Simulation summary

Q: What does r²SCAN+rVV10 give for trigonal GeSiTe3 (P-31m) (spin-restricted)?
A: The volume per atom is 29 Å^3/atom.

Task: estimate the r2SCAN result for monoclinic Ca5B3O9F (Cm).
Answer: volume per atom 13 Å^3/atom
Experimentally, Ca5B3O9F (Cm) has a volume of 12.59 Å³/atom (diffraction).

Q: What does r2SCAN give for trigonal Ca10P6O24S (P-3)?
A: The volume per atom is 13 Å^3/atom.

Task: estimate the r2SCAN result for La2Mg3Ge3 (P63/mmc).
Answer: volume per atom 25 Å^3/atom

Q: What does r2SCAN give for trigonal GaCoGe2 (P-3m1)?
A: The volume per atom is 16 Å^3/atom.

Task: estimate the r²SCAN+rVV10 result for cubic CuLiS (F-43m).
Answer: volume per atom 14 Å^3/atom

Task: estimate the HSE06 result for triclinic Cu3O4 (P-1).
Answer: volume per atom 10 Å^3/atom

Task: estimate the r2SCAN result for HgZnAs4 (C2).
Answer: volume per atom 24 Å^3/atom

Task: estimate the r2SCAN result for orthorhombic NbInO4 (Pnc2).
Answer: volume per atom 12 Å^3/atom
Experiment gives NbInO4 (P2/c) a volume of 11.96 Å³/atom (diffraction).

Task: estimate the r2SCAN result for orthorhombic PtZn3O5 (Pbam).
Answer: volume per atom 11 Å^3/atom

Task: estimate the r²SCAN+rVV10 result for monoclinic NbInTe3 (Pc).
Answer: volume per atom 30 Å^3/atom

Task: estimate the r²SCAN+rVV10 result for monoclinic Hf4S5 (Pm).
Answer: volume per atom 18 Å^3/atom

Q: What does r2SCAN give for ThMnZnSi (Cmcm)?
A: The volume per atom is 19 Å^3/atom.

Task: estimate the r²SCAN+U result for CuFeSc2O6 (Amm2).
Answer: volume per atom 11 Å^3/atom

Q: What does HSE06 give for monoclinic IrGa2O6 (C2)?
A: The volume per atom is 10 Å^3/atom.

Q: What does r²SCAN+rVV10 give for triclinic Bi2AgSbO6 (P-1)?
A: The volume per atom is 15 Å^3/atom.